DFT results

Compound, Symmetry, Case, Method, Mean atomic volume [Å³/atom], experiment
AlCoLiV, F-43m, -, hybrid DFT (HSE06), 11.5, -
ordered Mg0.25Cd0.25Zn0.5Te, P-42m, -, DFT (PBEsol), 30.7, -
CoInIrLu, F-43m, -, DFT (PBEsol), 16.4, -
Br5ClCs2Zr, Cm, -, PET-OMAD-S (machine-learned potential), 33.9, -
ZrP2O6F2, P-3m1, +2% biaxial strain in the (0001) plane, SevenNet-0+D3(BJ) (machine-learned potential), 13.6, -
PtRh5, Cmmm, -, hybrid DFT (HSE06), 13.8, -
ordered Mg0.125Zn0.875O, P3m1, "(0001) biaxial strain, ε = +1.5%", DFT (PBEsol), 12.0, -
rocksaline MgMoN2, -, "(11-20) biaxial strain, ε = +0.8%", DFT (PBEsol), 9.7, "unstrained MgMoN2 (P63/mmc): volume = 9.68 Å³/atom (298 K, diffraction)"